First-principles data

Sc2ZrN3 (space group P4/nmm) by r2SCAN => formation energy -2.13 eV per atom
Pd5ZnSe (space group P4/mmm) by r²SCAN+rVV10 => volume 15.4 Å³ per atom
ScIrAl5 (space group P4/mmm) by r2SCAN => formation energy -0.69 eV per atom
ordered Ta0.5Nb0.5O2Br (space group Pm) by HSE06+D3 => calculated least direct gap 2.59 eV, density 6.18 g/cm³, energy above competing phases 1 meV/atom
Ca5Pd6Ge6 (space group Im-3m) by r2SCAN => formation energy -0.82 eV per atom
CsYI3 (space group P6_3/mmc) by r²SCAN+rVV10 => formation energy -1.60 eV per atom
cubic inverse perovskite Ca3GeO by r2SCAN => density 3.34 g/cm³, energy above competing phases -20 meV/atom, cohesive energy 4.34 eV/atom
Li2LaP2 (space group I4/mmm) by r2SCAN => formation energy -1.07 eV per atom
BaHgSe2 (space group Cmc2_1) by vdW-DF-cx => magnetic moment 0.00 μB per atom
Li2InSn2 (space group I4/mmm) by a learned potential, on a structure that the potential relaxed and DFT didn't => volume by a learned potential, on a structure that it relaxed and DFT didn't 21.05 Å³ per atom, formation energy by a learned potential, on a structure that it relaxed and DFT didn't -0.194 eV per atom, energy above rivals by a learned potential, on a structure that it relaxed and DFT didn't 108 meV per atom
α-sodium hydroxide by r2SCAN => calculated least direct gap 3.66 eV
disodium hydrogen phosphate (Na2HPO4) (space group Pmn2_1) by PBEsol => least principal strain coefficient in a field along the polar axis -3.6 pC/N, largest coupling of a shear thickness vibration 5.4 %, largest transverse coefficient e31,f of a clamped film 0.35 C/m², largest harvesting figure e31,f²/ε 2.9 GPa
NbTe4Br (space group C2/c) by r²SCAN+D4 => magnetic moment 0.00 μB per atom
YP2O6F (space group Cmcm) by r²SCAN, of the electrons alone, at long wavelengths => refractive index 1.614, birefringence 0.050
C54 titanium disilicide (space group Fddd) by rev-vdW-DF2 => volume 14.1 Å³ per atom; vs observed: volume = 14.14 Å³/atom (diffraction)
KTaN2 (space group I-42d) by a calculation of effective masses (r²SCAN on HSE06's structure, without spin-orbit coupling) => distance from the holes' edge to the other spin's 0.00 eV
klockmannite copper(II) selenide (space group P6_3/mmc) by r²SCAN+rVV10, for the best-conducting or the mean polarisation => energy of the lowest plasmon for the best-conducting or the mean polarisation 1.61 eV
YZn5 (space group P6/mmm) by r²SCAN+rVV10, from the Fermi surface => mean plasma frequency 5.26 eV
Li2BeH4 (space group Pc) by r2SCAN => formation energy -0.32 eV per atom
Zr6CoSb2 (space group P-62m) by r2SCAN => formation energy -0.61 eV per atom
ScTeCl (space group C2/m) by r²SCAN+rVV10 => static dielectric constant 11.5
SrPd2H3 (space group Immm) by PBEsol => density 7.27 g/cm³, states at Fermi level 0.14 per eV per atom
HgSnF6 (space group R-3) by HSE06 => calculated band gap 4.52 eV
TiNb4MoSn2 (space group P-4m2) by r2SCAN => volume 18.1 Å³ per atom
Na2AgSb (space group Cmcm), temperature: 300 by Boltzmann equation in PET-MAD, on a structure that the potential relaxed and DFT didn't => mean lattice thermal conductivity at 300 K by the Boltzmann equation in a learned potential 1.29 W/(m K), lattice thermal conductivity in its best direction at 300 K by the Boltzmann equation in a learned potential 1.75 W/(m K), lattice thermal conductivity in its worst direction at 300 K by the Boltzmann equation in a learned potential 0.94 W/(m K), ratio of the best direction's lattice thermal conductivity to the worst's at 300 K by the Boltzmann equation in a learned potential 1.85, mean lattice thermal conductivity with one isotope of each element at 300 K by the Boltzmann equation in a learned potential 1.30 W/(m K), mean width of the phonons, as a share of their frequency, at 300 K by the Boltzmann equation in a learned potential 3.9 %
TlReO4 (space group Pnma) by HSE06 => calculated least direct gap 4.39 eV
CaMgGe (space group P4/nmm) by a fit to the RPA's screening (on r²SCAN's bands) => inverse range of the screening 1.16 Å⁻¹
Ag2CuAsS4 (space group I-4) by r2SCAN => density 4.78 g/cm³, energy above competing phases 13 meV/atom, cohesive energy 3.23 eV/atom
TaO(PO4) (space group Pna21) by DD-r²SCANH with spin-orbit coupling => calculated band gap 6.11 eV
Mg3Pd (space group Fm-3m) by r2SCAN => share of sunlight that a flat surface absorbs 26 %, plasmonic quality −ε1/ε2 at 633 nm 0.00, reflectance at 633 nm 41 %, transmittance of daylight through a film 10 nm thick 23 %, contrast of the reflectance between polarisations at 633 nm 0 points, ratio of the second-greatest to the greatest of the three principal plasma energies 1
(BrCl)2(BrF3) (space group P1) by HSE06 => calculated least direct gap 3.16 eV
Ni3Si7P10 (space group Cm), temperature: 800 by PET-MAD, by classical dynamics at 300 K => linear thermal expansion at 300 K in dynamics under a universal potential 6.5 10⁻⁶/K